DFT results

optB86b-vdW gives a 2D form of TiPS₃ in R-3 (3 layers) (remark: doubtful) a maximum local spin moment of 0.544 μ_B.
LDA gives LaBi2FeO6 in R3 a maximum local spin moment of 4.067 μ_B.
r2SCAN gives MnPS3 in C2/m a maximum local spin moment of 4.355 μ_B. In experiments on it, the ordered moment is 4.43 μB (for Mn, by neutron diffraction).
PBEsol predicts that an In-on-Ti substitution (In_Ti) in rhombohedral TiBaO₃ (1 in 7) has a maximum local spin moment of 0.059 μ_B.
PBEsol predicts that Zn₂Co₃O₈ in P6₃mc has a maximum local spin moment of 0.605 μ_B.
mBJ gives VTi₃O₈ in Cm a maximum local spin moment of 0.896 μ_B.
PBEsol predicts that a neutral Ga vacancy (site 1 of 2) in defect chalcopyrite CdGa2Se4 in I-4 (35-atom cell) has a maximum local spin moment of 0.198 μ_B.
LDA gives Li6VBr4Cl4 in I4/mmm a maximum local spin moment of 2.544 μ_B.